Formula  Space group  System  Functional  Cell volume per atom [Å³ per atom]  measured
Zr5Sn3O  P6_3/mcm  -  r²SCAN  19.8  -
MgFeGaO4  Imma  -  r²SCAN  10.6  -
Cu20GeO12(AsO4)7  P1  -  r2SCAN+U  11.5  -
La4SnBi2  I-42d  -  r2SCAN+rVV10  34.0  -
ScHf4N6  C2/m  -  r²SCAN  12.4  -
Cu3PSe3S  Cm  -  r²SCAN  19.6  -
Cu2SnSe2S  Cc  no spin  r²SCAN  22.1  -
Ti3GeO8  Cmmm  -  HSE  10.1  -
NbVCo  Amm2  -  r²SCAN  13.9  -
BaSr2SeO6  P21/c  no spin  r2SCAN+rVV10  14.7  -
zincblende GaSb  -  -  r²SCAN  28.8  -
K2NaFeO3  Cmce  -  r²SCAN  16.5  -
Cu2ZnSiO4  Pmn2_1  no spin  r²SCAN  11.0  -
Y2(SO4)3  R-3c  -  r²SCAN  17.1  Y2(SO4)3 (Pbcn): volume = 15.91 Å³/atom (diffraction)
Pd2Cu2H  P4/mmm  -  r2SCAN+rVV10  11.0  -
Cd16Be7SnO24  Pm  no spin  r2SCANh  12.5  -
Ti15RuS32  R-3m  -  r²SCAN  19.5  -
Zr3Pt4  R-3  -  r²SCAN  18.2  -
Sc4NiTe  P2_1/m  -  r²SCAN  21.0  -
Ta2NbRu  Fm-3m  -  r²SCAN  16.6  -
langasite-type Sr3Ga3TaSi2O14  -  -  r2SCAN+rVV10  13.1  volume = 13.15 Å³/atom (diffraction)
U2Co3Si  P6_3/mmc  no spin  r²SCAN  13.8  -
Ca2Pt4Al3  Cmce  -  r²SCAN  17.8  -
NbV3O8  P2/m  -  r2SCAN+U  10.5  -
AuCu3-type LaPd3  -  -  r²SCAN  18.5  volume = 18.89 Å³/atom (diffraction)
Sc5Ge3  P6_3/mcm  -  r²SCAN  20.1  -
BaSr7Mn2Ti6O24  Amm2  -  r2SCAN+U  11.8  -
K2MgSnS4  I-4  -  HSE  28.6  -
La5C2I9  P-1  -  r²SCAN  35.4  -
Fe6NiGaN2  Fm-3m  -  r²SCAN  10.8  -
BaIn4  I4/mmm  -  r2SCAN+rVV10  29.7  -
K2Na2NbW3O12  Pmm2  -  r²SCAN  12.0  -